## α-Na2UO4, +3% shear strain between [010] and [100]
DFT (PBEsol) results
remark: doubtful
mean electron mass: 8.78 m_e

## Cu3ZnAl2 [#74], -3.6% biaxial strain in the (001) plane, other dimensions held
DFT (r2SCAN) results
density of states within about 0.4 eV of the Fermi level: 0.155 states/eV per atom
mean in-plane stress, positive in tension: -14.81 GPa

## Pt2MnGa [#225], on the lattice of Ni2MnGa
WC results
net moment: 0.92 μB/atom

## TiCu5Au4 [C2/m]
DFT (PBEsol) results
density of states within about 0.2 eV of the Fermi level: 0.387 states/eV per atom

## FeCoMnNi [#10], on the lattice of FeCoPtNi
DFT (PBEsol) results
remark: doubtful
density of states within about 0.2 eV of the Fermi level: 1.256 states/eV per atom

## CsVAs2Se7 [#5], on the lattice of CsVAs2S7
DFT (PBEsol) results
mean distance to the nearest neighbour: 2.486 Å
mean distance from the Se site to its 2 nearest neighbours: 2.432 Å

## Mo5Al2C2N [#166], at 15 GPa
DFT (r2SCAN) results
density of states within about 0.2 eV of the Fermi level: 0.832 states/eV per atom

## C16H22N2O4S [P1], at 2 GPa
r²SCAN+D3(BJ) results
volume: 8.1 Å³/atom
experimental value: C16H22N2O4S (P1) at ambient pressure: volume = 9.77 Å³/atom (173 K, diffraction)

## Co6Sn5Al [#65], +3.6% biaxial strain in the (010) plane, other dimensions held
DFT (PBEsol) results
net moment: 0.36 μB/atom

## LiVSe2 [#160], +0.75% biaxial strain in the (0001) plane
DFT (PBEsol) results
remark: doubtful
mean electron mass: 1.08 m_e

## Zr2CrAg [#123], +1% biaxial strain in the (001) plane
DFT (PBEsol) results
computed band gap: 0.00 eV

## UMo4Al8 [#139]
DFT (r2SCAN) results
remark: doubtful: the cell isn't fully relaxed
density of states within about 0.4 eV of the Fermi level: 0.694 states/eV per atom
spin polarisation near the Fermi level: 12.41 %
largest spin moment on one atom: 2.254 μB

## C5H7N11O6 [#2], at 1 GPa
DD-r²SCANH results
computed smallest direct gap: 4.382 eV

## SbTeO [I4/mmm]
DFT (r2SCAN) results
computed band gap: 0.00 eV

## HgBe3S3Te [#156]
PET-MAD-S 1.6+D3(BJ) (machine-learned potential) results
shear modulus (Hill average): 35.28 GPa
Young's modulus (Hill average): 90.72 GPa
elastic constant C11: 110.8 GPa
elastic constant C12: 42.65 GPa
elastic constant C13: 41.42 GPa
elastic constant C33: 174.6 GPa

## Sc4IrNi2Zn [#166], -1.5% uniaxial strain along [1-100], other dimensions held
MACE-MPA-0 (machine-learned potential) results
energy relative to the unstrained cell: 2.093 meV/atom
uniaxial stress, positive in tension: -2.695 GPa